When Hf2TaRh3Zn6 in Cmm2, #35 is calculated with GGA-PBEsol, the atomic volume is 15.1 Å³/atom.
When Ag4In in R-3m, #166 is calculated with r²SCAN, the atomic volume is 18.6 Å³/atom.
When NaO3Cl in P213, #198 is calculated with MACE-MPA-0 (machine-learned potential), the atomic volume is 15.1 Å³/atom. Experimentally, it has a volume of 14.24 Å³/atom (diffraction).
We ran optB86b-vdW on NbTe4 in P4/mcc, #124 and found that its atomic volume is 29.3 Å³/atom. Experimentally, it has a volume of 28.88 Å³/atom (diffraction).
When K3OBr in P4/mbm is calculated with SevenNet-0 (machine-learned potential), the atomic volume is 29.5 Å³/atom.
When TaFeGe in P63mc is calculated with r²SCAN, the atomic volume is 14.7 Å³/atom.
We ran HSE on RbNaPb2Sb2 in Cm, #8 and found that its atomic volume is 36.9 Å³/atom.
We ran revTPSS on AgCuAlGaSe4 in Pm, #6 and found that its atomic volume is 23.2 Å³/atom.
We ran GGA-PBEsol on La5Pb2O12 in C2/m, #12 and found that its atomic volume is 16.1 Å³/atom.
When Ti3AlN in R-3m is calculated with r²SCAN, the atomic volume is 14.0 Å³/atom.
We ran r²SCAN on BaCaZn2Sn2 in C2/m, #12 (remark: doubtful: it relaxed to a cell whose proportions differ from the given one's by over 8%) and found that its atomic volume is 28.0 Å³/atom.
We ran GGA-PBEsol on MgZn2S3 in Cmc21 and found that its atomic volume is 20.3 Å³/atom.